Simulation summary

Ga6AlSb7 (Cm) was studied in PBE+D3 (remark: doubtful: it includes the strain energy of another functional's geometry), where its enthalpy of formation equals -0.17 eV per atom.

Ag$_{3}$Li$_{3}$Sn$_{2}$ (#25) was studied in PBE+SOC (remark: doubtful: it includes the strain energy of another functional's geometry), where its enthalpy of formation equals -0.25 eV per atom.

Mn$_{2}$FePt$_{9}$ (#123) was studied in PBE, where its cell volume per atom equals 15.0 Å^3/atom.

alpha-quartz SiO2 (P3221) (-1% biaxial strain in the (0001) plane) was studied in PET-MAD-S 1.6 (machine-learned potential) (remark: without LO-TO splitting), where its highest-frequency Γ mode without LO–TO splitting equals 1115 cm-1. In the lab, unstrained SiO2 (P3221) shows a highest zone-centre phonon of 1157 cm⁻¹ (1.5 K, infrared reflectivity fit).

Within vdW-DF-C09, Ru5Ir (R32) (remark: without LO-TO splitting) is found to have a highest-frequency Γ mode without LO–TO splitting of 271 cm-1.

LuHf$_{2}$Zr (#25) was studied in LDA, where its cell volume per atom equals 22.0 Å^3/atom.

Li$_{3}$Zn (#225) was studied in PBE+D4, where its cell volume per atom equals 16.3 Å^3/atom.

spinel ZnIn2O4 (Fd-3m) (+2.4% uniaxial strain along [001]) was studied in PET-MAD-S 1.6 (machine-learned potential), where its cell volume per atom equals 12.8 Å^3/atom.

Within PBE, ordered Nb$_{0.25}$Ta$_{0.75}$P (#6) (uniaxial ε_[100] = +2.4%, ε$_{⊥}$ = 0) is found to have a mean nearest-neighbor separation of 2.514 Å, a minimum first-shell coordination distance d$_{min}$ of Nb of 2.514 Å and a maximum distance from Nb to its first-shell neighbors of 2.726 Å.

W$_{2}$TeO$_{9}$ (#65) (-3.6% strain applied along the [100] axis) was studied in GLLB-SC (remark: doubtful), where its hole effective mass (harmonic mean over directions) equals 2.040 m0.

NiPtK₄H₄ (P4/mmm) (uniaxially strained by -3% along [110], zero transverse strain) was studied in PBEsol (remark: without LO-TO splitting), where its highest-frequency Γ mode without LO–TO splitting equals 1989 cm-1.

orthorhombic InS (-2.25% (001) biaxial strain, out-of-plane dimension fixed) was studied in PET-MAD-S 1.6 (machine-learned potential) (remark: doubtful: it relaxed to a cell whose proportions differ from the given one's by over 8%), where its ΔE vs. the undeformed cell equals 8.482 meV per atom and its half-trace of the in-plane stress tensor (compression negative) equals -2.608 GPa.

Within SCAN, ordered In$_{0.25}$Ga$_{0.75}$N (#115) is found to have a cell volume per atom of 12.3 Å^3/atom.

Within PBEsol, Na$_{4}$IrO$_{4}$ (#87) (external pressure of 15 GPa) is found to have an a of 6.699 Å, a c-axis length of 4.435 Å, a crystallographic density D$_{x}$ of 5.810 g/cm^3, a mean nearest-neighbor separation of 2.035 Å, a minimum first-shell coordination distance d$_{min}$ of Na of 2.216 Å and a maximum distance from Na to its first-shell neighbors of 2.238 Å. In the lab, Na4IrO4 (tetragonal, I4/m) at ambient pressure shows a = 7.184, c = 4.725 Å (300 K, powder XRD).

Within rev-vdW-DF2, BaSiN$_{2}$ (#187) (remark: doubtful) is found to have an enthalpy of formation of 1.07 eV per atom.

Within PBEsol, AlPO$_{4}$ (#82) is found to have an effective mass of electrons of 0.56 m0.

Within r²SCAN, Y$_{2}$Sc$_{2}$InGa$_{2}$N$_{7}$ (#44) ((010)-plane biaxial strain: +2%) is found to have a maximum distance from In to its first-shell neighbors of 2.448 Å and a lattice strain perpendicular to the (010) planes of -1.505 %.

In$_{2}$GaSb$_{3}$ (#119) ((001)-plane biaxial strain: +1%) was studied in PET-OMat-S (machine-learned potential), where its cell volume per atom equals 34.6 Å^3/atom.

ordered Sn$_{0.5}$Si$_{0.5}$O$_{2}$ (#65) was studied in PBE, where its a equals 6.328 Å, its length of lattice vector b equals 6.506 Å, its c-axis length equals 2.979 Å, its crystallographic density D$_{x}$ equals 5.708 g/cm^3, its mean nearest-neighbor separation equals 1.854 Å and its minimum first-shell coordination distance d$_{min}$ of Si equals 1.775 Å.

Mo3ReS8 (Imm2) (-1.5% biaxial strain in the (010) plane) was studied in GFN1-xTB (tight binding) (remark: doubtful: it relaxed to a cell whose proportions differ from the given one's by over 8%), where its cell volume per atom equals 17.3 Å^3/atom.

CdFe$_{2}$O$_{4}$ (#141) ((001)-plane biaxial strain: -2%) was studied in PBE, where its largest on-site spin moment equals 3.679 μB.

Within LDA, GeSi3O8 (C2) is found to have a cell volume per atom of 12.9 Å^3/atom.

Within rigid-ion Morse (force field), cubic BaTiO$_{3}$ (#221) (+4.5% strain applied along the [001] axis) is found to have a ΔE vs. the undeformed cell of 9.378 meV per atom and a uniaxial stress (tension positive) of 5.031 GPa.

Within PBE, Ti$_{4}$NiCu$_{3}$Al$_{4}$ (#6) (+1.5% (001) biaxial strain, out-of-plane dimension fixed) is found to have a total magnetic moment per atom of 0.36 Bohr magnetons per atom.